Calculated properties

Measurements on bulk AlN (2H, P63mc) find a band gap of 6.2 eV (direct).
Task: estimate the HSE06@PBE result for the (10-10) face of AlN (16.2 Å thick film).
Answer: calculated E_gap 4.06 eV

Q: What does r2SCAN+D3(BJ) give for a 2D sheet of BiSbS3 in C2/m (1-layer-thick film)?
A: The calculated E_gap is 0.93 eV.

Task: estimate the DFT-PBEsol result for HfGeZrTiO8 in P2.
Answer: calculated E_gap 2.95 eV

Task: estimate the DFT-HSE06 result for ordered Ga0.75Al0.25P0.75Sb0.25 in Pmm2.
Answer: calculated E_gap 1.47 eV

Task: estimate the vdW-DF result for Sr2ZrNbO6 in Fm-3m.
Answer: calculated E_gap 0.00 eV

Task: estimate the DFT-PBEsol result for Al3PAs2 in Cm.
Answer: calculated E_gap 1.29 eV

Task: estimate the DFT-PBE result for the (001) face of ordered Hf0.5Zr0.5Si in P2_1/c (12.2 Å thick film).
Answer: calculated E_gap 0.00 eV

Q: What does HSE06@PBE give for the (100) surface of Pb3SSeTe in I4mm (8.7 Å film)?
A: The calculated E_gap is 1.16 eV.

Q: What does revTPSS give for a sheet of InGaSe2 in R3m (2 layers)?
A: The calculated E_gap is 1.13 eV.

Q: What does DFT-HSE06 give for the (10-10) surface of Sc2InN3 in P-3m1 (11.3 Å film)?
A: The calculated E_gap is 0.85 eV.

Q: What does DFT-PBE give for a thin (010)-oriented layer of ordered Zr0.5Ti0.5Si (~14 Å thick, indexed on the ordered crystal's axes, outermost Zr replaced by Ta)?
A: The calculated E_gap is 0.00 eV.

Q: What does PBE+D3(BJ) give for a sheet of TlGaSSe in P3m1 (2 layers) (remark: doubtful: the gap is so narrow that the bands may be crossed or inverted)?
A: The calculated E_gap is 0.04 eV.

Measurements on BaS3 (P-421m) find a band gap of 2.51 eV (nanostructure, diffuse reflectance).
Task: estimate the DFT-PBEsol result for BaS3 in P-42_1m (remark: doubtful).
Answer: calculated E_gap 1.37 eV

Q: What does HSE06@PBE give for the (110) face of BNbO4 in I4_1/amd (4.4 Å thick film)?
A: The calculated E_gap is 4.49 eV.

Q: What does vdW-DF-cx give for a 2D sheet of MoSTe in P-3m1 (thickness of 4 layers) (remark: doubtful: the gap is so narrow that the bands may be crossed or inverted)?
A: The calculated E_gap is 0.05 eV.

Task: estimate the HSE06@PBE result for a thin (001)-oriented layer of MgS (thickness ≈ 10 Å, Zn substituted for the outermost Mg).
Answer: calculated E_gap 1.20 eV

Q: What does DFT-PBEsol give for a thin (111)-oriented layer of MgZr3 (thickness ≈ 10 Å, Sn substituted for the outermost Mg)?
A: The calculated E_gap is 0.00 eV.

Task: estimate the HSE06+D3(BJ)-ATM result for tetragonal LaOCl in P4/nmm.
Answer: calculated E_gap 5.70 eV

Experiment gives bulk PbSe (Fm-3m) a band gap of 0.27 eV (approximate).
Task: estimate the DFT-HSE06 result for the (001) face of rock-salt PbSe (12.3 Å thick film).
Answer: calculated E_gap 1.35 eV

When GeS (Pnma) is measured, the band gap is 1.6 eV (nanostructure, 60 layers, absorption edge).
Task: estimate the rev-vdW-DF2 result for a 2D sheet of GeS in R3m (1-layer-thick film).
Answer: calculated E_gap 2.53 eV

In the lab, bulk Ag (Fm-3m) shows a band gap of 0 eV (a metal, no gap).
Task: estimate the WC result for the (0001) surface of hcp Ag in P63/mmc (14.5 Å film).
Answer: calculated E_gap 0.00 eV

Q: What does DFT-HSE06 give for the (11-20) face of TiSiC2 in P3m1 (4.9 Å thick film)?
A: The calculated E_gap is 1.22 eV.

Q: What does DFT-PBEsol give for the (100) face of IrCoSi2 in P2_1 (4.6 Å thick film) (remark: doubtful: the gap is so narrow that the bands may be crossed or inverted)?
A: The calculated E_gap is 0.11 eV.

Task: estimate the GW (G0W0 from PBE) result for Cs2FI in P4/mbm.
Answer: calculated E_gap 5.39 eV

Q: What does rSCAN give for Cs2SnI3Cl3 in Fmm2?
A: The calculated E_gap is 1.10 eV.

As measured, bulk InGaZnO4 (phase not stated) has a band gap of 3.4 eV.
Q: What does DFT (LDA) give for the (11-20) face of InGaZnO4 in R3m (4.9 Å thick film)?
A: The calculated E_gap is 1.09 eV.

Q: What does GLLB-SC give for the (010) face of ordered Ge0.5Si0.5O2 in Cmmm (9.2 Å thick film)?
A: The calculated E_gap is 4.34 eV.

Task: estimate the DFT-PBEsol result for the (111) face of NiTi2 in Fm-3m (10.1 Å thick film).
Answer: calculated E_gap 0.00 eV

Task: estimate the DFT-HSE06 result for WSiGe in P3_212.
Answer: calculated E_gap 0.38 eV

Q: What does DFT-PBEsol give for a thin (100)-oriented layer of ordered Zr0.5Ti0.5O2 (thickness t ≈ 8 Å)?
A: The calculated E_gap is 2.93 eV.

Task: estimate the DFT-HSE06 result for the (100) surface of SnSi in Pmma (10.5 Å film, hydrogen-capped).
Answer: calculated E_gap 1.46 eV

Q: What does DFT-HSE06 give for the (11-20) surface of Al2NP in P3m1 (10.5 Å film)?
A: The calculated E_gap is 1.82 eV.